Ta6Ga2Ge9As (C2) / LDA / V/N: 15 Å^3/atom
triclinic Mg₈Bi₂O₁₁ (P1̄) / r2SCAN+U / V/N: 11 Å^3/atom
rhombohedral ordered SrTe₀.₅Se₀.₅ (R3̄m) / QSGW with the vertex / QP energy gap at the vertex-corrected QSGW level: 3.46 eV / lowest direct QP bandgap (QSGW incl. vertex correction): 4.17 eV
Ga2HfO5 (Cmcm) / HSE / theoretical VBM–CBM gap: 5.2 eV
hexagonal Zr₂Sc₃N (P6₃/mmc), compare: mixture / BEEF-vdW against the same mixture relaxed again / formation energy from competing phases (BEEF-vdW): 51 meV atom⁻¹
hexagonal ReLiN₂ (P6₃/mmc), (0001) facet / r²SCAN / ionisation energy: 2.0 eV
PbCu2O2 (C2/c) / r²SCAN / V/N: 15 Å^3/atom [experiment: volume 15.08 Å³/atom (diffraction)]
cubic Cu₃NaGe₄O₁₂ (Im3̄) / r²SCAN / formation energy: -1.4 eV atom⁻¹
tetragonal Cu₃KO₄ (P4/mmm) / r2SCAN+U+rVV10 / K_0: 67 GPa
Cs6GaAl3As2Se6 (P21) / HSE / theoretical VBM–CBM gap: 2.4 eV
monoclinic Na₃Li₂NbO₆ (C2/c), (010) facet / r²SCAN / specific surface energy: 0.6 J m-2
monoclinic Cs₅As₃O₁₀ (C2/c) / r2SCAN+rVV10 / formation energy: -1.8 eV atom⁻¹